Simulation summary

CuSi2P3 (Cc) | DFT-r2SCAN | volume: 17.8 Å³/atom
Hf2ON2 (I4/mmm) | DFT-r2SCAN | volume: 17.3 Å³/atom
Y0.267Sc0.733Se (No. 225), random alloy | DFT-r2SCAN | volume: 21.3 Å³/atom
NZP-type SrZr4(PO4)6 | DFT-r2SCAN | volume: 14.8 Å³/atom
InGeSe (No. 166) | r2SCAN+rVV10 | volume: 27.3 Å³/atom
Ba2Si5N8 (No. 31) | DFT-r2SCAN | volume: 12.6 Å³/atom
Ru0.267Ga0.733As (No. 216), random alloy | DFT-r2SCAN | volume: 22.2 Å³/atom
Tl4SnS3 (P4/ncc) | r2SCAN+rVV10 | volume: 27.1 Å³/atom; vs experimental value: volume 27.26 Å³/atom (diffraction)
Bi0.1Lu0.9VO4 (No. 88), random alloy | DFT-r2SCAN | volume: 11.4 Å³/atom
Y2B3C2 (Cmmm) | DFT-r2SCAN | volume: 12.1 Å³/atom; vs experimental value: volume 12.16 Å³/atom (diffraction)
CdPoI (C2/m) | r2SCAN+rVV10 | volume: 38.5 Å³/atom
Cu2ZnSi0.75Sn0.25S4 (Pmn21), random alloy | DFT-r2SCAN | volume: 18.4 Å³/atom
SrBi2Ta2O9 (Cmc21) | r2SCAN+rVV10 | volume: 16.3 Å³/atom; vs experimental value: volume 14.20 Å³/atom (diffraction)
Mn0.25Sn0.75S (No. 62), random alloy | r2SCAN+rVV10 (remark: The cell didn't keep the structure that is given, since its atoms moved up to 1.4 Å from their sites, so its values are those of a distorted form) | volume: 23.5 Å³/atom
A-site-ordered perovskite YCu3Mn4O12 | r2SCAN+U | volume: 9.6 Å³/atom; vs experimental value: volume 9.63 Å³/atom (diffraction)
GdMn0.25Ti0.75O3 (No. 62), random alloy | r2SCAN+U | volume: 12.0 Å³/atom
Ta5Ge2.25Ga0.75 (No. 140), random alloy | DFT-r2SCAN | volume: 16.5 Å³/atom
NiMgGeO4 (No. 227), random alloy | r2SCAN+U | volume: 10.0 Å³/atom
Y0.25Ca0.75Mn2Ge2 (No. 139), random alloy | DFT-r2SCAN | volume: 18.6 Å³/atom
YbNi5 (P6/mmm) | DFT-r2SCAN | volume: 13.1 Å³/atom; vs experimental value: volume 13.44 Å³/atom (diffraction)
Zn0.75Cd0.25Se (No. 186), random alloy | r2SCAN+rVV10 | volume: 23.8 Å³/atom
UAsP (P4/nmm) | DFT-r2SCAN | volume: 20.6 Å³/atom
BaZnO2 (P3121) | DFT-r2SCAN | volume: 16.8 Å³/atom; vs experimental value: volume 16.84 Å³/atom (diffraction)
SrV3O7 (No. 59) | r2SCAN+U | volume: 13.6 Å³/atom; vs experimental value: volume 13.40 Å³/atom (187 K, diffraction)